Computed values

r²SCAN, of the electrons alone, at long wavelengths predicts that rhombohedral Ti2BiNaO6 (R-3, No. 148) has a n of 2.566 and a birefringence Δn of 0.123. Experimentally, Na0.5Bi0.5TiO3 (alloy, R3c) has a refractive index of 2.346 (film, at 2066 nm, ellipsometry).
r²SCAN, of the electrons alone, at long wavelengths predicts that orthorhombic V2O5 (Pbcm, No. 57) has a n of 2.810 and a birefringence Δn of 0.538. Measurements on V2O5 (Pmmn) find a refractive index of 2.42.